Computed values

Q: What does MACE-MPA-0 (machine-learned potential) give for a 2D sheet of MgGe3O4?
A: The highest zone-centre vibration of the computed cell is 576.8 cm⁻¹.

Task: estimate the DFT-LDA result for In replacing Si (In(Si)) in SiC in I-4m2, tetragonal (+0.5% (001) epitaxial strain, dopant fraction 1/16).
Answer: theoretical widest gap near the Fermi level 1.339 eV and theoretical gap between filled and empty levels 0.000 eV
Experimentally, undoped SiC (4H, P63mc) has a band gap of 3.3 eV (indirect).

Q: What does B3LYP give for Pb replacing Ga (Pb(Ga)) (site 2 of 2) in AlGa2In3P6 in Cm, monoclinic (on 1 of 6 sublattice sites)?
A: The largest spin moment on one atom is 0.104 μB.

Q: What does DFT (PBEsol) give for beta-NaBH4(001) surface in P42/nmc, tetragonal (5.8 Å slab)?
A: The ionization potential is 6.77 eV.

Q: What does rev-vdW-DF2 give for neutral antisite S on the W sublattice (S(W)) (next to 6 S) in WSSe in P-6m2, hexagonal (24-site supercell, all Δμ = 0 relative to the elemental phases)?
A: The defect formation energy is 5.24 eV.

Task: estimate the optB88-vdW result for Mg substituting for Li in Li3Ag in P63/mmc (1 in 18) (remark: doubtful: it includes the strain energy of another functional's geometry).
Answer: substitution energy -0.16 eV

Task: estimate the DFT (PBEsol) result for spinel MgSc2S4.
Answer: volume 21.2 Å³ per atom
As measured, it has a volume of 21.43 Å³/atom (diffraction).

Q: What does PET-OMat-S (machine-learned potential) give for a 2D sheet of Ta2S5 in C2/m, monoclinic (1 monolayer) (remark: doubtful: it includes the strain energy of another functional's geometry)?
A: The energy of formation is -0.85 eV per atom.

Q: What does PW91 give for a slab model of the (0001) surface of NiRe3 (approx. thickness 9 Å, Pd instead of the outermost Ni)?
A: The work function is 5.08 eV.

Q: What does DFT (PBEsol) give for N replacing O (N(O)) in AuK3O in Pm-3m, cubic (on 1 of 7 sublattice sites) (remark: doubtful)?
A: The largest spin moment on one atom is 0.652 μB.

Q: What does r2SCAN meta-GGA give for Ti replacing Bi (Ti(Bi)) (site 1 of 2) in ordered BiGa0.5Al0.5O3 in R3, rhombohedral (on 1 of 8 sublattice sites)?
A: The net spin moment of the cell is 1 μB and the largest spin moment on one atom is 0.707 μB.

Q: What does DFT-LDA give for a neutral P interstitial in KMgP in P4/nmm (24-atom cell, from the pure elements) (remark: doubtful: it includes the strain energy of another functional's geometry)?
A: The defect formation energy is 1.61 eV.

Q: What does r2SCAN meta-GGA give for Ga3Ni2(0001) surface in P-3m1, trigonal (14.8 Å slab)?
A: The density of states within about 0.2 eV of the Fermi level is 0.246 states/eV per atom.

Task: estimate the PET-MAD-S 1.6 (machine-learned potential) result for In2GaSb2Bi in Imm2, orthorhombic.
Answer: energy of formation -0.16 eV per atom

Task: estimate the DFT-LDA result for an As substitutional (As(Si)) (site 2 of 2) in Si-XII (on 1 of 32 sublattice sites).
Answer: theoretical gap between filled and empty levels 0.000 eV

Q: What does DFT (PBEsol) give for Zn substituting for Si in B20 MnSi in P213 (6.25% Zn)?
A: The density of states within about 0.4 eV of the Fermi level is 0.772 states/eV per atom, the spin polarisation near the Fermi level is -18.34 %, the net spin moment of the cell is 16.27 μB and the largest spin moment on one atom is 1.368 μB.

Q: What does DFT-LDA give for a slab model of the (110) surface of CdTe (approx. thickness 9 Å, Se instead of the outermost Te)?
A: The theoretical band gap is 1.27 eV.

Task: estimate the MACE-MPA-0 (machine-learned potential) result for Co2PdSi6(10-11) surface in P-3m1, trigonal (12.4 Å slab).
Answer: surface energy 1.21 J/m²

Q: What does DFT (PBE) give for a neutral H interstitial in HfTiO4 in P-421m (24-atom cell, from the pure elements)?
A: The defect formation energy is 0.57 eV.

Q: What does r2SCAN meta-GGA give for BiAl3AsSb(11-20) surface in P3m1, trigonal (6.4 Å slab)?
A: The theoretical smallest direct gap is 0.365 eV.

Task: estimate the DFT-LDA result for BiSnSbTe4 in R3m, rhombohedral.
Answer: energy of formation -0.21 eV per atom

Task: estimate the optB88-vdW result for ordered Hf0.5Ti0.5Si(010) surface in Pmc21, orthorhombic (5.1 Å slab).
Answer: work function 4.35 eV

Task: estimate the r2SCAN meta-GGA result for Ta substituting for Hf in SrHfO3 in Pnma (1 in 8).
Answer: lattice constant a 5.775 Å, lattice constant b 8.163 Å, lattice constant c 5.760 Å, mean distance from the doped site to its 6 nearest neighbours 2.030 Å and change in volume per atom -0.547 %

Q: What does DFT-LDA give for Ge3Bi2Te6 in Cm?
A: The density of states within about 0.4 eV of the Fermi level is 0.212 states/eV per atom.

Task: estimate the DFT (PBEsol) result for a neutral P-site vacancy (V(P)) (4-fold site) in InBP2 in R3m, rhombohedral (supercell size: 28 atoms).
Answer: largest shift of a host atom 0.417 Å

Task: estimate the optB86b-vdW result for a 2D sheet of orthorhombic GeS in Pnma, orthorhombic (1 monolayer) (remark: doubtful: it includes the strain energy of another functional's geometry).
Answer: energy of formation -0.28 eV per atom

Q: What does rev-vdW-DF2 give for a 2D sheet of Sn2ZrS6 in C2/m, monoclinic (thickness of 2 layers)?
A: The electron affinity is 5.99 eV.

Q: What does r2SCAN meta-GGA give for CoMnV2Sb2 in R3m, rhombohedral (remark: doubtful: it includes the strain energy of another functional's geometry)?
A: The energy of formation is -0.15 eV per atom.

Task: estimate the DFT (PBEsol) result for CoMoTa2 in Fm-3m, cubic.
Answer: lowest optical phonon at the zone centre (negative if imaginary) 145.7 cm⁻¹

Q: What does DFT (PBEsol) give for FeBaO3 in Pm-3m, cubic?
A: The volume is 11.9 Å³ per atom.
As measured, FeBaO3 (R3m) has a volume of 13.08 Å³/atom (293 K, diffraction).

Task: estimate the DFT-LDA result for a 2D sheet of ordered Hf0.8Ti0.2S2 in C2/m, monoclinic (1 monolayer).
Answer: mean electron mass 0.53 electron masses

Task: estimate the PBE0 result for SnGe4STe4 in Cm.
Answer: theoretical widest gap near the Fermi level 1.611 eV and theoretical gap between filled and empty levels 1.611 eV